Simulation summary

Formula & Symmetry & Method & Electron-phonon resistivity at 300 K [μΩ cm] & lab value \\
\hline
Hf2NiGa3 & R-3m & GGA-PBEsol & 34.7 & - \\
Sc3Pt2In3 & P-62m & GGA-PBEsol & 27.2 & - \\
AcIr2Ge2 & P4/nmm & r²SCAN & 50.5 & - \\
Ta6AlC4 & Cmcm & r²SCAN & 75.5 & - \\
Pr2Ni3Si5 & Ibam & r²SCAN & 24.2 & - \\
TmNiGe2 & Cmcm & r²SCAN & 27.1 & - \\
Y3Se2S2 & C2/m & GGA-PBEsol & 34.1 & - \\
Sc6C2O3 & C2/m & r²SCAN & 23.3 & - \\
Mo4N3 & Imm2 & r²SCAN & 50.0 & - \\
PrMg5Hg2 & Immm & r²SCAN & 15.3 & - \\
C49 hafnium disilicide & Cmcm & GGA-PBEsol & 16.0 & resistivity 50 μΩ cm (295 K) \\
Zr4SiC3 & P63/mmc & GGA-PBEsol & 24.8 & - \\